Simulation summary

At the r²SCAN level, a substitutional carbon impurity at the arsenic site (site 3 of 5) in ordered In$_{0.5}$Ga$_{0.5}$P$_{0.375}$As$_{0.625}$ (Pm) (1 out of 10) shows a lattice constant a of 9.716 Å, a lattice constant b of 3.988 Å, a lattice constant c of 9.755 Å, a mean distance from the doped site to its 4 nearest neighbours of 2.199 Å and a change in volume per atom of -3.512 %.
At the r²SCAN level, Nb5Al (C2/m) shows a lattice constant a of 4.495 Å, a lattice constant b of 13.68 Å and a lattice constant c of 3.444 Å.
According to r²SCAN, CdIrRhAl (F$\bar{4}$3m) has a lattice constant a of 6.211 Å, a density of 12.04 g/cm³, a mean distance to the nearest neighbour of 2.690 Å and a mean distance from Cd to its 8 nearest neighbours of 2.690 Å.
At the PBEsol level, MnRh$_{5}$Se$_{8}$ (I$\bar{4}$m2) shows a lattice constant a of 7.219 Å and a lattice constant c of 10.30 Å.
According to HSE06, a substitutional chlorine impurity at the oxygen site (4-fold site) in Na$_{4}$MoN$_{2}$O$_{2}$ (P$\bar{1}$) (1 out of 8) has a lattice constant a of 5.869 Å, a lattice constant b of 5.911 Å, a lattice constant c of 9.135 Å, a mean distance from the doped site to its nearest neighbour of 2.489 Å and a change in volume per atom of 4.275 %.
At the r²SCAN level, Sr3Sn2O7 (Cmcm) shows a lattice constant a of 20.59 Å, a lattice constant b of 5.808 Å and a lattice constant c of 5.731 Å. When it is measured, a = 20.688, b = 5.736, c = 5.71 Å (diffraction, on the paper's own axes).
At the PBEsol level, MgZn$_{2}$Ga$_{2}$O$_{6}$ (Cm) shows a lattice constant a of 5.559 Å, a lattice constant b of 3.210 Å, a lattice constant c of 13.83 Å, a density of 5.304 g/cm³, a mean distance to the nearest neighbour of 1.952 Å and a mean distance from Ga to its 5 nearest neighbours of 1.993 Å.
According to PBEsol, Mn substituting for Co (12-fold site) in GdCo9Si2 (I41/amd) (1 in 18) has a lattice constant a of 9.559 Å, a lattice constant c of 6.204 Å, a mean distance from the doped site to its 12 nearest neighbours of 2.573 Å and a change in volume per atom of 0.765 %.
According to r²SCAN, a substitutional antimony impurity at the tellurium site in Na$_{3}$TeH (P6$_{3}$/mmc) (1 out of 6) has a lattice constant a of 6.672 Å, a lattice constant c of 5.509 Å, a mean distance from the doped site to its 12 nearest neighbours of 3.372 Å and a change in volume per atom of 0.709 %.
At the r²SCAN level, YScSe$_{2}$ (R$\bar{3}$m) shows a lattice constant a of 3.974 Å and a lattice constant c of 19.40 Å.
At the r²SCAN level, a substitutional niobium impurity at the titanium site (site 3 of 3) in layered Li$_{2}$Ti$_{3}$O$_{7}$ (1 out of 12) shows a lattice constant a of 7.559 Å, a lattice constant b of 3.747 Å, a lattice constant c of 9.393 Å, a mean distance from the doped site to its 5 nearest neighbours of 1.959 Å and a change in volume per atom of 1.183 %.
At the HSE06 level, a substitutional hafnium impurity at the titanium site (site 1 of 2) in Ba$_{4}$Ti$_{3}$O$_{10}$ (Fmm2) (1 out of 6) shows a lattice constant a of 5.717 Å, a lattice constant b of 29.25 Å, a lattice constant c of 5.737 Å, a mean distance from the doped site to its 6 nearest neighbours of 2.084 Å and a change in volume per atom of 1.561 %.
At the r²SCAN level, a substitutional lutetium impurity at the strontium site in tetragonal perovskite SrHfO$_{3}$ (1 out of 6) shows a lattice constant a of 5.702 Å, a lattice constant c of 8.293 Å and a change in volume per atom of -1.418 %.
According to r²SCAN, a substitutional silver impurity at the tin site in cassiterite (SnO$_{2}$) (1 out of 8) has a lattice constant a of 4.782 Å, a lattice constant c of 3.186 Å, a mean distance from the doped site to its 6 nearest neighbours of 2.073 Å and a change in volume per atom of 0.468 %.
At the r²SCAN level, Pd12Zn3Bi (P4/mmm) shows a lattice constant a of 3.992 Å and a lattice constant c of 15.26 Å.
According to r²SCAN, Ca4Ag2ZnGa (R-3m) has a lattice constant a of 5.184 Å and a lattice constant c of 25.50 Å.